When the point defect Sr(Pt)^0 (4-fold site) in tetragonal Sr2Pt3PdSi4 (P-4m2, #115) (30-atom supercell, referenced to the pure elements) is calculated with PBEsol, the ΔEf is 3.15 eV.
We ran r2SCAN+rVV10 on the (110) surface plane of orthorhombic CuZn3Ga (Cmcm, #63) (slab thickness = 8.1 Å) and found that its electron work function is 4.37 eV.
We ran r2SCAN on tetragonal Pu2Rh2In (P4/mbm, #127) and found that its net magnetic moment μ is 2.00 Bohr magnetons per atom.
When rhombohedral Hf2GaC (R-3m, #166) is calculated with HSE12, the D(E) averaged from about 0.2 eV below to about 0.2 eV above EF is 0.215 states/eV per atom and the average electron speed at the Fermi level is 7.717 10⁵ m/s.
We ran r2SCAN on the (110) surface plane of orthorhombic V3PN (Cmcm, #63) (slab thickness = 11.7 Å) and found that its D(E) averaged from about 0.2 eV below to about 0.2 eV above EF is 0.771 states/eV per atom.
We ran evGW0@r2SCAN on triclinic SrGe2O5 (P-1, #2) and found that its calculated band gap Eg is 5.13 eV.
We ran PBEsol on the (110) surface plane of half-Heusler ThRhSb (slab thickness = 9.4 Å) and found that its surface energy γ is 1.27 J m-2.
When monoclinic Al4Ga3B3P8As2 (Cm, #8) is calculated with PBEsol (remark: doubtful: it relaxed to a cell whose proportions differ from the given one's by over 8%), the electron band mass is 0.36 m_e.
We ran r2SCAN on a neutral In vacancy (site 5 of 7) in In7P3AsSb3 (Cm) (42-atom cell, from the pure elements) and found that its ΔEf is 2.06 eV.
We ran B3PW91 on the point defect Vac(As)^0 (site 2 of 6) in orthorhombic InAl7As8 (Pmm2, #25) (supercell of 32 atoms) and found that its calculated HOMO-LUMO energy gap ΔEHL is 0.000 eV and its largest on-site spin moment is 0.061 μB.
We ran PBEsol on the point defect N(B) in tetragonal Nb3B2 (P4/mbm, #127) (1 of 12 replaced) and found that its D(E) averaged from about 0.4 eV below to about 0.4 eV above EF is 0.294 states/eV per atom.
We ran WC on a (10-10)-oriented film of MgIn2As2 (approximately 10 Å thick, indexed in the unit cell of the ordered structure) and found that its electron work function is 4.78 eV.
When the (100) surface plane of monoclinic Pd4AuSn (C2/m, #12) (slab thickness = 16.7 Å) is calculated with HSE06, the electron work function is 4.51 eV.
When trigonal Pt2Al3 (P-3m1, #164) is calculated with r2SCAN, the a-axis lattice constant is 4.210 Å and the unit-cell edge length c is 5.185 Å. In experiments on it, a = 4.208, c = 5.172 Å (Ni2Al3 type).
We ran HISS on Ru substituting for Co in Mn2Fe3Co (P3m1) (1 in 6) and found that its D(E) averaged from about 0.4 eV below to about 0.4 eV above EF is 0.227 states/eV per atom, its spin polarization near the Fermi level is -13.89 %, its net spin magnetic moment per cell is 101.9 μB and its largest on-site spin moment is 3.717 μB.
We ran PBEsol on orthorhombic FeSb2 (Pnnm, #58) and found that its cell volume per atom is 19.3 A^3/atom. Experiment gives it a volume of 20.32 Å³/atom (diffraction).
We ran HSE06 on the point defect Ru(Zn) in tetragonal Zn2SiO4 (I-42d, #122) (1 of 16 replaced) and found that its ΔE_sub is 4.16 eV.
When the point defect Vac(Ga)^0 (site 1 of 5) in monoclinic Ga5Al3P8 (Cm, #8) (32-atom supercell, referenced to the pure elements) is calculated with PET-OMat-S (machine-learned potential), the ΔEf is 4.27 eV.
We ran PET-MAD-S 1.6 (machine-learned potential) on orthorhombic HfTa2Rh3Zn6 (Cmm2, #35) and found that its bulk modulus is 132 GPa.
When tetragonal UOS (P4/nmm, #129) is calculated with MACE-MPA-0 (machine-learned potential), the heat of formation is -2.47 eV atom⁻¹.
We ran rVV10 on BaSrTl4S4 (P2/m) and found that its electron band mass is 0.33 m_e.
When SrPt2ZnIn (I-4m2) is calculated with r2SCAN, the a-axis lattice constant is 4.272 Å and the unit-cell edge length c is 11.72 Å.
We ran CHGNet 0.3.0 (machine-learned potential) on Ti2RuRh (Fm-3m) and found that its cell volume per atom is 14.8 A^3/atom.
When the point defect Vac(Ir)^0 in tetragonal YTiIr2Al (I-4m2, #119) (supercell of 25 atoms) is calculated with rSCAN, the D(E) averaged from about 0.4 eV below to about 0.4 eV above EF is 0.735 states/eV per atom.